DFT results

Calculations on SnBr$_2$I$_2$ (C2/c) (at 3 GPa) with HSE06+D3(BJ) (remark: without LO-TO splitting) yield a top zone-centre optical mode of 276 cm⁻¹.

With PBEsol, we obtain for V$_6$AlZn (Amm2) (remark: without LO-TO splitting) a top zone-centre optical mode of 414 cm⁻¹.

With PBEsol, we obtain for TiVGe (Pmm2) (remark: without LO-TO splitting) a top zone-centre optical mode of 374 cm⁻¹.

With GFN1-xTB (tight binding), we obtain for fluorite-type NiSi$_2$ ((111) biaxial strain, ε = +3.6%) (remark: without LO-TO splitting) a top zone-centre optical mode of 207 cm⁻¹.

With PBEsol, we obtain for SnO2 (P21) (remark: without LO-TO splitting) a top zone-centre optical mode of 892 cm⁻¹. When SnO2 (rutile, P42/mnm) is measured, the highest zone-centre phonon is 779.2 cm⁻¹ (powder, Raman).

Calculations on Cs2SnTeO6 (R3) with SevenNet-l3i5 (machine-learned potential) (remark: without LO-TO splitting) yield a top zone-centre optical mode of 628 cm⁻¹.

With MACE-MPA-0 (machine-learned potential), we obtain for BaLaCuO$_4$ (I4mm) (remark: without LO-TO splitting) a top zone-centre optical mode of 519 cm⁻¹.

With vdW-DF3-opt1, we obtain for CdSe (Fm$\bar{3}$m) (at 0.5 GPa) (remark: without LO-TO splitting) a top zone-centre optical mode of 101 cm⁻¹. As measured, CdSe (P63mc) at ambient pressure has a zone-centre TO phonon of 170 cm⁻¹.

Calculations on HgCN$_2$ (P2$_1$/c) (+3% biaxial strain in (010), no Poisson relaxation) with r²SCAN+rVV10 (remark: without LO-TO splitting) yield a top zone-centre optical mode of 2107 cm⁻¹.

Calculations on PbHg$_3$S$_2$Te$_2$ (Amm2) with r2SCAN (remark: without LO-TO splitting) yield a top zone-centre optical mode of 269 cm⁻¹.

With r2SCAN, we obtain for chalcopyrite AgGaTe$_2$ (-1.5% [110] uniaxial strain) (remark: without LO-TO splitting) a top zone-centre optical mode of 202 cm⁻¹.

With MACE-MPA-0 (machine-learned potential), we obtain for ordered Ba$_3$Mg$_{0.5}$Zn$_{0.5}$Se$_4$ (R32) (remark: without LO-TO splitting) a top zone-centre optical mode of 343 cm⁻¹.

Calculations on Al2PAs (P3m1) with GFN1-xTB (tight binding) (remark: without LO-TO splitting) yield a top zone-centre optical mode of 388 cm⁻¹.

With PBE0, we obtain for La$_3$AuS$_6$ (P$\bar{1}$) (remark: without LO-TO splitting) a top zone-centre optical mode of 351 cm⁻¹.

With r2SCAN, we obtain for Al$_2$GeS (I$\bar{4}$2d) ((110) biaxial strain, ε = -1.5%) (remark: without LO-TO splitting) a top zone-centre optical mode of 407 cm⁻¹.

With PET-OMAD-S (machine-learned potential), we obtain for ordered In$_{0.2}$Ga$_{0.8}$As$_{0.8}$Sb$_{0.2}$ (R3m) (remark: without LO-TO splitting) a top zone-centre optical mode of 257 cm⁻¹.

Calculations on Cu$_3$N (Pm$\bar{3}$m) ((110) biaxial strain, ε = +2.4%) with PBEsol+U (remark: without LO-TO splitting) yield a top zone-centre optical mode of 694 cm⁻¹. Experiment gives Cu3N (cubic anti-ReO3, Pm-3m) a highest zone-centre phonon of 629.1 cm⁻¹ (film, FTIR reflectivity and transmissivity).

With HISS, we obtain for NbTiZnIn (P4mm) (remark: without LO-TO splitting) a top zone-centre optical mode of 249 cm⁻¹.

With r2SCAN, we obtain for RbKLi2Se2 (P4mm) (+1.5% biaxial strain in the (110) plane) (remark: without LO-TO splitting) a top zone-centre optical mode of 360 cm⁻¹.

With HSE06, we obtain for Mg2Y (I4/mmm) (remark: without LO-TO splitting) a top zone-centre optical mode of 228 cm⁻¹.

Calculations on LiVCoAl (F-43m) with vdW-DF-cx (remark: without LO-TO splitting) yield a top zone-centre optical mode of 507 cm⁻¹.

Calculations on Ag$_2$CdSiSeTe$_3$ (Cm) (-3.6% biaxial strain in (100), no Poisson relaxation) with PBEsol (remark: without LO-TO splitting) yield a top zone-centre optical mode of 405 cm⁻¹.

With HSE06, we obtain for AgHg2AlTe4 (I-42m) (at 6 GPa) (remark: without LO-TO splitting) a top zone-centre optical mode of 347 cm⁻¹.

Calculations on KBe$_4$As$_3$ (P4/mmm) with PBEsol (remark: without LO-TO splitting) yield a top zone-centre optical mode of 557 cm⁻¹.

With PBEsol, we obtain for CaMgBiH (P4/nmm) (remark: without LO-TO splitting) a top zone-centre optical mode of 750 cm⁻¹.

Calculations on ordered In$_{0.5}$Ga$_{0.5}$Se$_{0.5}$Te$_{0.5}$ (P3m1) with MACE-MPA-0+D3(BJ) (machine-learned potential) (remark: without LO-TO splitting) yield a top zone-centre optical mode of 243 cm⁻¹.

With r2SCAN, we obtain for In$_3$AlN$_3$P (P3m1) (remark: without LO-TO splitting) a top zone-centre optical mode of 696 cm⁻¹.

Calculations on Ag$_2$AuSn$_2$ (P3m1) with PET-OMat-S (machine-learned potential) (remark: without LO-TO splitting) yield a top zone-centre optical mode of 143 cm⁻¹.

Calculations on CdZn3Se2Te2 (Pm) (-2.4% biaxial strain in the (010) plane) with r2SCAN (remark: without LO-TO splitting) yield a top zone-centre optical mode of 221 cm⁻¹.

With HSE06, we obtain for SrLaAu2P2 (P-3m1) (-1.2% uniaxial strain along [11-20]) (remark: without LO-TO splitting) a top zone-centre optical mode of 260 cm⁻¹.

Calculations on Rb2Se (Fdd2) (on the lattice of Cs2Se) with HSE06 (remark: without LO-TO splitting) yield a top zone-centre optical mode of 99 cm⁻¹.

With HISS, we obtain for ZrCo$_3$Si$_2$ (P6/mmm) (remark: without LO-TO splitting) a top zone-centre optical mode of 504 cm⁻¹.